DFT results

1. Hg3BeMg2Te6 (space group P3m1, trigonal): TASK hole conductivity effective mass (directional harmonic mean) 0.184 m_0
2. HfZrGa (space group P63/mmc): PET-OMat-S (machine-learned potential) bulk modulus 108 GPa
3. LiKGeF6 (space group P312, trigonal): r2SCAN (remark: without LO-TO splitting) ω_max(Γ) 614 cm-1
4. ScZr3O (space group Pm-3m): LDA formation energy -1.30 eV per atom
5. In2AuPt (space group P-3m1, trigonal): r2SCAN phonon-limited in-plane resistivity ρab at 300 K 6.250 μΩ-cm, phonon contribution to the c-axis resistivity at 300 K 15.93 μΩ-cm, electron-phonon interaction constant lambda 0.394, mean free path of electrons at 300 K 14.67 nm
6. YFeOSe2 (space group C2/m): HSE06 (remark: doubtful: the cell isn't fully relaxed) formation energy -1.78 eV per atom
7. MoCaAsO6 (space group P312, trigonal): vdW-DF2 near-Fermi-level density of states (DOS, window half-width ≈ 0.2 eV) 0.437 states/eV per atom, maximum local spin moment 0.000 Bohr magnetons
8. In2Ag3Ni (space group P2/m, monoclinic): r2SCAN mean distance d_avg of the 12 nearest atoms from the Ni site 2.879 angstrom
9. Fe8Sb3As (space group I4mm): PBEsol V/N 14.6 Å3/atom
10. Pt5Ru (space group Cmmm, orthorhombic): PBEsol near-Fermi-level density of states (DOS, window half-width ≈ 0.2 eV) 1.527 states/eV per atom, isotropic shear modulus μ (Hill approximation) 106.7 GPa, Young's modulus (Voigt–Reuss–Hill average) 285.7 GPa, Poisson's ratio νH in the Hill approximation 0.339, longitudinal acoustic velocity (polycrystalline average) 4.659 km s⁻¹, polycrystalline shear wave velocity 2.297 km s⁻¹
11. NbTaSr2O7 (space group Cm, monoclinic): LDA (remark: doubtful: it includes the strain energy of another functional's geometry) formation energy -3.26 eV per atom
12. In2Ir2B (space group Immm, orthorhombic): r2SCAN longest Ir bond length in the first coordination shell 2.121 angstrom
13. CaSO4 (space group Cmcm, orthorhombic): PBEsol (remark: without LO-TO splitting) ω_max(Γ) 1195 cm-1; vs lab value: highest zone-centre phonon = 1160 cm⁻¹ (Raman)
14. PtPd2Si2 (space group P4/mbm): PBEsol near-Fermi-level density of states (DOS, window half-width ≈ 0.2 eV) 0.168 states/eV per atom, isotropic shear modulus μ (Hill approximation) 43.20 GPa, Young's modulus (Voigt–Reuss–Hill average) 120.9 GPa, stiffness matrix element C11 272.7 GPa, stiffness matrix element C12 167.4 GPa, stiffness matrix element C13 187.5 GPa
15. GaNb4C2P (space group P-6m2, hexagonal): HISS calculated band gap Eg 0.00 eV
16. Ti2Ru3Al (space group P4/mmm), +1.2% biaxial strain in the (001) plane: r2SCAN+SOC (remark: doubtful) near-Fermi-level density of states (DOS, window half-width ≈ 0.2 eV) 0.433 states/eV per atom
17. WNbS4 (space group P2/m, monoclinic): PBEsol near-Fermi-level density of states (DOS, window half-width ≈ 0.2 eV) 0.537 states/eV per atom
18. Fe3GaSn2 (space group P6/mmm): r2SCAN maximum local spin moment 2.479 Bohr magnetons
19. R-Nb2O5 (space group C2/m, monoclinic): BLYP (remark: without LO-TO splitting) ω_max(Γ) 790 cm-1; vs lab value: highest zone-centre phonon = 995 cm⁻¹ (N, 298 K)
20. Hf4SnO9 (space group C2, monoclinic): r2SCAN+rVV10 average electron effective mass 1.63 m_0
21. MgCa2N6C6O6 (space group R-3, rhombohedral): r2SCAN formation energy -1.30 eV per atom
22. K2TeCl4I2 (space group I4/m, tetragonal): LAK calculated lowest direct band-gap energy E_dir 2.470 eV
23. BiCaS2Br (space group C2/m, monoclinic), ε_biax = +3% in the (010) plane: r2SCAN longest Br bond length in the first coordination shell 2.863 angstrom, strain along the (010) plane normal -1.188 %
24. AlGaCdSSe3 (space group P1, triclinic): PBEsol V/N 24.5 Å3/atom